Simulation summary

r2SCAN run on RbHg2InF8 [P-1] finished: mean atomic volume = 17 Å³/atom
r2SCAN run on Hf2Pd9Cu [P4/mmm, no. 123] finished: mean atomic volume = 15 Å³/atom
r2SCAN run on CeNH [F-43m, no. 216] finished: mean atomic volume = 13 Å³/atom
r2SCAN run on UCoSn [P-62m, no. 189] finished: mean atomic volume = 20 Å³/atom
r2SCAN run on SrMgAgZn [R3m] finished: mean atomic volume = 26 Å³/atom
r2SCAN+U run on manganese tungstate (MnWO4) [P2/c, no. 13] finished: mean atomic volume = 12 Å³/atom; vs experimental value: volume = 11.58 Å³/atom (diffraction)
r2SCAN run on Ca3Hg2In [P4/mmm] finished: mean atomic volume = 27 Å³/atom
r2SCAN run on ThCdAsN [R-3m] finished: mean atomic volume = 21 Å³/atom
r2SCAN run on Zr2CuAs4 [P-4m2, no. 115] finished: mean atomic volume = 19 Å³/atom
r2SCAN run on FeRu2Ir6 [C2/m, no. 12] finished: mean atomic volume = 14 Å³/atom
r2SCAN+rVV10 run on Ca2IrSi [R3m] finished: mean atomic volume = 27 Å³/atom
r2SCAN run on Hf3NbC2As2 [P3m1, no. 156] finished: mean atomic volume = 15 Å³/atom
r2SCAN run on SrYAlS4 [P21/m, no. 11] finished: mean atomic volume = 24 Å³/atom
r2SCAN run on YZn2Al [Cmcm, no. 63] finished: mean atomic volume = 18 Å³/atom
r2SCAN run on Cu2Co3PdSe8 [R3m, no. 160] finished: mean atomic volume = 18 Å³/atom
r2SCAN+rVV10 run on RbInTe [Cmcm, no. 63] finished: mean atomic volume = 39 Å³/atom
r2SCAN+rVV10 run on NdDyH2I4 [P-6m2, no. 187] finished: mean atomic volume = 27 Å³/atom
r2SCAN run on Ca2InNbO6 [P21/c, no. 14] finished: mean atomic volume = 12 Å³/atom; vs experimental value: volume = 12.52 Å³/atom (diffraction)
r2SCAN+rVV10 run on Tl3Cu2PdBr8 [P-3m1] finished: mean atomic volume = 29 Å³/atom
r2SCAN run on Ti5Pd4Zn [Pmmm, no. 47] finished: mean atomic volume = 15 Å³/atom
r2SCAN+rVV10 run on KCmTe4 [P4/nbm, no. 125] finished: mean atomic volume = 34 Å³/atom
r2SCAN+U run on Li5NiCl8 [Cmmm, no. 65] finished: mean atomic volume = 19 Å³/atom
r2SCAN+U run on Cu2MnO4 [I41/amd, no. 141] finished: mean atomic volume = 11 Å³/atom
r2SCAN run on Ti4CrGe3 [I4/mcm, no. 140] finished: mean atomic volume = 15 Å³/atom
r2SCAN+U run on CsK2WF6 [P21/c, no. 14] finished: mean atomic volume = 19 Å³/atom
r2SCAN run on LaAg2GaSn [P4/nmm, no. 129] finished: mean atomic volume = 23 Å³/atom
r2SCAN run on CrNiAs [Pnma, no. 62] finished: mean atomic volume = 13 Å³/atom; vs experimental value: CrNiAs (P-62m): volume = 13.09 Å³/atom (diffraction)
r2SCAN run on YRhIn [P-62m] finished: mean atomic volume = 21 Å³/atom
r2SCAN run on CaPt2In5 [Immm, no. 71] finished: mean atomic volume = 23 Å³/atom
r2SCAN run on Mg2PdSi [R3m] finished: mean atomic volume = 18 Å³/atom
r2SCAN+rVV10 run on KAgPuTeSe2 [P21/m, no. 11] finished: mean atomic volume = 29 Å³/atom
r2SCAN run on Zr5Pb3Sb [P63/mcm, no. 193] finished: mean atomic volume = 23 Å³/atom